First-principles data

crystal & space group & system & functional & remark & result & measured \\
\hline
HfMoN2 & P-6m2 & - & PET-OMAD-S (machine-learned potential) & without LO-TO splitting & highest phonon wavenumber at q = 0 (without LO–TO splitting) 567 cm⁻¹ & - \\
MgZnSiO4 & Imma & neutral O interstitial, 28-atom cell & DFT-r2SCAN & - & largest atomic shift in the host crystal 1.116 Å & - \\
TiSiC$_{2}$(11$\bar{2}$0) surface & No. 156 & 4.9 Å film & SevenNet-l3i5 (machine-learned potential) & - & surface energy σ 1.76 J/m^2 & - \\
In2GaN2As & Imm2 & (010) surface, 5.6 Å film & DFT-PBEsol & - & work function φ 4.38 eV & - \\
C54 TiSi2 & Fddd & (001) surface, 4.3 Å film & DFT (LDA) & - & work function φ 4.20 eV & TiSi2 (Fddd): work function = 3.95 eV \\
NiZrSi$_{2}$(010) surface & No. 31 & 5.7 Å film & DFT (LDA) & - & theoretical VBM–CBM gap 0.00 eV & - \\
Pb$_{7}$Na$_{2}$ & No. 164 & - & DFT-r2SCAN & - & theoretical VBM–CBM gap 0.00 eV & - \\
WMoS4 & Cm & sheet, 1 layer & HSE06@PBE & - & theoretical smallest valence-to-conduction band gap at the same k-point 2.372 eV & bulk WMoS4 (alloy, P63/mmc): smallest direct gap = 1.85 eV (photoluminescence) \\
wurtzite cadmium sulfide & No. 186 & tellurium replacing sulfur, 1 in 24 & MACE-MPA-0 (machine-learned potential) & - & substitutional energy 0.60 eV & - \\
chalcopyrite magnesium silicon arsenide & - & - & DFT-PBEsol & - & elastic tensor component C$_{44}$ 41.13 GPa; Poisson's ratio ν$_{H}$ in the Hill approximation 0.310; longitudinal acoustic velocity (polycrystalline average) 5.223 km s⁻¹; aggregate shear-wave velocity V$_{S}$ 2.739 km s⁻¹; Debye characteristic temperature from elastic data 319.3 K & - \\
PtCo$_{3}$Si$_{4}$ & No. 146 & - & DFT-PBE & - & density of states within about 0.4 eV of the Fermi energy 0.365 states/eV per atom & - \\
TaS2 & - & sheet & rev-vdW-DF2 & - & work function φ 5.33 eV & - \\